DFT results

* ordered Cd0.8Hg0.2Se0.4Te0.6 (R3m), +3.6% uniaxial strain along [11-20], other dimensions held: r2SCAN meta-GGA energy relative to the unstrained structure 7.955 meV atom⁻¹, stress along the uniaxial loading direction (positive for tension) 2.282 GPa
* Hf5C4P (Immm): HISS calculated band gap Eg 0.0 eV
* ordered Ta0.5Nb0.5ZrTi2As2 (Amm2): r2SCAN meta-GGA density of electronic states g(E) within roughly 0.4 eV on either side of the Fermi level 0.612 states/eV per atom
* PdTi (Pm-3m), at 16 GPa: SevenNet-l3i5 (machine-learned potential) elastic stiffness constant C11 188.9 GPa, elastic stiffness constant C12 230.4 GPa, elastic stiffness constant C44 52.38 GPa
* Ca4Rh2Au2CN (I4/mmm), on the lattice of Sr4Rh2Au2CN: r2SCAN meta-GGA B0 45 GPa
* CrCo5Cu2 (I4/mmm): BEEF-vdW (remark: doubtful) density of electronic states g(E) within roughly 0.2 eV on either side of the Fermi level 1.245 states/eV per atom, spin polarization P close to the Fermi level -62.51 %, largest atomic spin magnetic moment 2.048 μB
* Sc3Fe2Co6Ni (R-3m): r2SCAN meta-GGA total magnetic moment per atom 1.1 μB/atom
* Sc3Zr2Co2 (C2/m), at 12 GPa: DFT (PBEsol) atomic volume 17 Å^3/atom
* Ti5Pt4Al (P4/mmm): HSE06 hybrid DFT atomic volume 16 Å^3/atom
* Y5Ge3 (P63/mcm), at 3 GPa: r2SCAN meta-GGA relative change in volume ΔV/V0 -3.682 %
* Po3AsP (P2/c), +2.25% biaxial strain in the (100) plane: SCAN+rVV10 atomic volume 29 Å^3/atom
* CaZnGa3 (I-4m2): PET-MAD-S 1.6 (machine-learned potential) heat of formation -0.4 eV/atom
* Li12As2BiP (Imm2), -3.6% uniaxial strain along [010], other dimensions held: PBEsol+D3(BJ) electron effective mass m* 0.27 mₑ
* Pd2Sn3 (P-3m1), on the lattice of Pd2In3: DFT (PBEsol) calculated band gap Eg 0.0 eV
* AlP5N5As (P-6m2): vdW-DF-C09 density of electronic states g(E) within roughly 0.4 eV on either side of the Fermi level 0.447 states/eV per atom
* ordered Cs1.5Rb0.5Se (I-42d): DFT-LDA (remark: doubtful) mh* (harmonic average over directions) 2.753 mₑ
* PtFePdNi (P2/m): DFT (PBEsol) (remark: without LO-TO splitting) highest-frequency Γ mode without LO–TO splitting 262 cm^-1
* C12H10Cl2HgN2O4 (P-1), at 2 GPa: HSE06+D3 atomic volume 10 Å^3/atom; vs measured: C12H10Cl2HgN2O4 (P-1) at ambient pressure: volume = 11.63 Å³/atom (298 K, diffraction)
* SrAu2SnSe4 (I222), at 2 GPa: HSE06 hybrid DFT calculated band gap Eg 1.2 eV
* La2FeTe (R-3m), on the lattice of La2GaTe: DFT (PBEsol) elastic stiffness constant C12 21.16 GPa, elastic stiffness constant C13 22.61 GPa, elastic stiffness constant C33 60.38 GPa, elastic stiffness constant C44 4.51 GPa, largest atomic spin magnetic moment 1.832 μB, Hill-averaged Poisson ratio 0.376
* SbSe2 (Pa-3): r2SCAN+D3(BJ) density of electronic states g(E) within roughly 0.4 eV on either side of the Fermi level 0.755 states/eV per atom, energy relative to the C2/m phase 226.6 meV atom⁻¹
* C7H4I2Se (P21/m), on the lattice of C7H4Br2Se: HSE06+D3(BJ) calculated smallest direct gap 1.416 eV
* Hf4Zn2In5 (P2/m): DFT-LDA (remark: doubtful: it includes the strain energy of another functional's geometry) heat of formation -0.2 eV/atom
* In2Al2NAs3 (Pmm2), +1% uniaxial strain along [001]: GFN1-xTB (tight binding) (remark: doubtful: it relaxed to a cell whose proportions differ from the given one's by over 8%) atomic volume 20 Å^3/atom